Computed values

When HgRuBa2N (P4/mmm) is calculated with GGA-PBEsol, the average volume per atom is 24.8 Å3/atom.

When CdS (P63mc) is calculated with Stillinger-Weber (force field), the average volume per atom is 24.8 Å3/atom. In experiments on CdS (F-43m), the volume is 24.81 Å³/atom (diffraction).

We ran HSE on Co4P4Se3S (R3) (+3% biaxial strain in the (11-20) plane) and found that its average volume per atom is 14.7 Å3/atom.

We ran HSE12 on Cu2Nb (Fd-3m) and found that its average volume per atom is 13.9 Å3/atom.

We ran GGA-PBEsol on ErCoC (P42/mmc) (+1.6% uniaxial strain along [100]) and found that its average volume per atom is 14.4 Å3/atom.

When Al3In4Sb7 (R3m) (R3m order with 43% unlike pairs) is calculated with PET-OMat-S (machine-learned potential), the average volume per atom is 33.7 Å3/atom.

We ran mBEEF on Al2In3Sb4As (Imm2) and found that its average volume per atom is 31.2 Å3/atom.

We ran rev-vdW-DF2 on VTaSnS6 (P312) and found that its average volume per atom is 20.4 Å3/atom.

We ran PET-OMat-S (machine-learned potential) on NiPtFeMn (P4mm) (at 12 GPa) (remark: not the ground state; doubtful: the cell's symmetry or starting geometry may have kept it from a lower structure) and found that its average volume per atom is 11.7 Å3/atom.

We ran SevenNet-0 (machine-learned potential) on CuWBa2O6 (I4/mmm) and found that its average volume per atom is 14.1 Å3/atom. Experiment gives CuWBa2O6 (I4/m) a volume of 13.37 Å³/atom (diffraction).

We ran GGA-PBEsol on Ag2FeSc6 (Amm2) and found that its average volume per atom is 20.1 Å3/atom.

We ran GFN1-xTB (tight binding) on Ir and found that its average volume per atom is 15.2 Å3/atom. In experiments on it, the volume is 14.15 Å³/atom (diffraction).